First-principles data

With HSE06, we obtain for WNi (Cmcm) a V/N of 12.9 Å^3/atom.
With r2SCAN+D3(BJ)+SOC, we obtain for ZrTi2AgN (P4/mmm) (+2% uniaxial strain along [110]) a V/N of 15.3 Å^3/atom.
With PBEsol, we obtain for YGe3 (Cmcm) (ε_biax = +2.4% in the (010) plane, all other strains zero) a N(E) within ~0.2 eV of EF of 0.338 states/eV per atom, an elastic strain energy of 13.71 meV atom⁻¹ and a half-trace of the in-plane stress tensor (compression negative) of 4.289 GPa.
With HISS, we obtain for AgHg2InSe4 (I-42m) (-1% (001) biaxial strain) a computed bandgap of 0.81 eV.
Calculations on mercuric selenide (HgSe) (P3221) (under uniaxial strain of -2.25% in the [1-100] direction, other dimensions fixed) with LDA yield an elastic strain energy of 3.046 meV atom⁻¹ and an axial stress under uniaxial loading (tensile positive) of -1.563 GPa.
With HSE06, we obtain for NaCaLaBr6 (P3) (-1.5% (11-20) biaxial strain) a computed bandgap of 4.95 eV.
With MACE-MPA-0 (machine-learned potential), we obtain for Cu10InSn (C2/m) a Hill shear modulus of 33.98 GPa, an isotropic Young's modulus in the Voigt–Reuss–Hill (VRH) scheme of 92.70 GPa, a Γ-point frequency of the computational cell's topmost phonon branch of 216.6 1/cm, a mixing enthalpy with respect to Cmmm Cu5Sn and Cmmm Cu5In of -0.734 meV atom⁻¹, a νH of 0.364 and an aggregate compressional wave velocity VP of 4.238 km/s.
With vdW-DF3-opt2, we obtain for ordered Sn0.375Ge0.625 (I-42m) a ΔEf of 0.15 eV/atom.
With PBEsol, we obtain for ordered Sn0.5Ge0.5 (P-6m2) a V/N of 28.5 Å^3/atom.
With LDA, we obtain for BaMg2Au2 (I4/mmm) a N(E) within ~0.2 eV of EF of 0.469 states/eV per atom.
Calculations on LuBi3O4Br4 (I4mm) with HSE06+D3(BJ) yield a computed bandgap of 3.31 eV.
Calculations on Bi4Sb2Se3 (P-3m1) with DSH yield a computed bandgap of 0.57 eV.
With optB88-vdW, we obtain for aurous cyanide (AuCN) (P6mm) (remark: without LO-TO splitting) a highest-frequency Γ mode without LO–TO splitting of 2208 1/cm. Experimentally, it has a highest zone-centre phonon of 2236 cm⁻¹ (powder, infrared spectroscopy).
Calculations on LaAgO2 (P63/mmc) with SevenNet-0 (machine-learned potential) yield a V/N of 19.8 Å^3/atom.
Calculations on VFeCoGa (F-43m) with N12 yield a N(E) within ~0.2 eV of EF of 0.838 states/eV per atom, an avg. Fermi velocity vF of 1.398 10⁵ m/s, a spin polarization ratio near the Fermi energy of 83.15 % and a maximum local spin moment of 0.537 μB.
Calculations on 4Hb-TaS2 (P63/mmc) (+0.5% biaxial strain in the (0001) plane) with r2SCAN+D3(BJ) yield a N(E) within ~0.4 eV of EF of 0.520 states/eV per atom, an elastic strain energy of 0.756 meV atom⁻¹ and a half-trace of the in-plane stress tensor (compression negative) of 1.242 GPa.
With SevenNet-0 (machine-learned potential), we obtain for Hf4SiP (I422) a Hill shear modulus of 67.91 GPa, an isotropic Young's modulus in the Voigt–Reuss–Hill (VRH) scheme of 179.5 GPa, a C11 of 249.5 GPa, a C12 of 105.3 GPa, a C13 of 138.8 GPa and a C33 of 244.0 GPa.
Calculations on TiCuPtAl (F-43m) with SCAN yield a N(E) within ~0.2 eV of EF of 0.356 states/eV per atom and an avg. Fermi velocity vF of 2.670 10⁵ m/s.
With PBEsol, we obtain for SrMn2Bi2 (P-3m1) (remark: not the ground state; without LO-TO splitting) a highest-frequency Γ mode without LO–TO splitting of 179 1/cm.
With mBEEF, we obtain for Ag6SbAsO8 (P23) a V/N of 15.7 Å^3/atom.
Calculations on silicon disulfide (SiS2) (P3221) (under an applied pressure of 4.5 GPa) with HSE06 (remark: without LO-TO splitting) yield a highest-frequency Γ mode without LO–TO splitting of 577 1/cm. Measurements on SiS2 (bulk chain structure of edge-sharing tetrahedra, Ibam) at ambient pressure find a highest zone-centre phonon of 630 cm⁻¹ (Raman).
Calculations on Ti3GaC (Cmcm) (under uniaxial strain of -2.4% in the [001] direction, other dimensions fixed) with r²SCAN (remark: without LO-TO splitting) yield a highest-frequency Γ mode without LO–TO splitting of 656 1/cm.
Calculations on Rb3YBr6 (R-3) with r²SCAN (remark: without LO-TO splitting) yield a highest-frequency Γ mode without LO–TO splitting of 186 1/cm.
Calculations on Sc4ZrO4 (I4/m) with WC+SOC yield a N(E) within ~0.2 eV of EF of 0.459 states/eV per atom.